Calculated properties

When cubic ScLaO$_3$ is calculated with PBE, the volume is 13 Å³/atom. Measurements on ScLaO3 (Pnma) find a volume of 13.31 Å³/atom (diffraction). When Hf$_2$SiC [P4/mmm] is calculated with PBEsol, the volume is 15 Å³/atom. When CsRbSnBr$_6$ [F$\bar{4}$3m] (constrained to the CsRbSnI$_6$ lattice) is calculated with PBE, the mean distance to the nearest neighbour is 3.018 Å and the mean distance from the Br site to its first shell of neighbours is 2.670 Å. When Al$_3$BN$_4$ [P3m1] is calculated with PBE, the calculated band gap is 4.3 eV. When TiVO$_4$ [P2$_1$/c] is calculated with PBE+U, the volume is 11 Å³/atom. When trisodium antimonide [Pmm2] (under 2 GPa pressure) is calculated with r2SCAN, the longest distance from Sb to its first shell of neighbours is 3.404 Å and the change in volume is -8.421 %. When phenacite-type germanium(IV) nitride is calculated with revPBE, the lowest optical phonon at the zone centre (negative if imaginary) is 88.23 cm⁻¹. When CrZnTe₂ [R-3m] is calculated with r2SCAN (remark: not the ground state), the magnetic moment is 0.9 μB/atom. We ran PBEsol on ZrNbCN [P4/mmm] and found that its elastic constant C13 is 115.8 GPa, its elastic constant C33 is 579.4 GPa, its elastic constant C44 is 148.2 GPa, its Poisson's ratio (Hill average) is 0.235, its longitudinal speed of sound in a polycrystal is 8.398 km/s and its transverse speed of sound in a polycrystal is 4.941 km/s. We ran PBEsol on Ni$_4$InBi [F$\bar{4}$3m] and found that its magnetic moment is 0.0 μB/atom. We ran PBE on Fe$_2$ScIn$_3$S$_8$ [R$\bar{3}$m] (under biaxial strain of +1.5% in the (0001) plane, other dimensions fixed) and found that its mean distance to the nearest neighbour is 2.443 Å, its shortest distance from S to its first shell of neighbours is 2.344 Å and its longest distance from S to its first shell of neighbours is 2.687 Å. When KCo$_2$In$_9$ [P6/mmm] (under 1 GPa pressure) is calculated with vdW-DF, the volume is 26 Å³/atom. Measurements on KCo2In9 (P6/mmm) at ambient pressure find a volume of 23.63 Å³/atom (293 K, diffraction).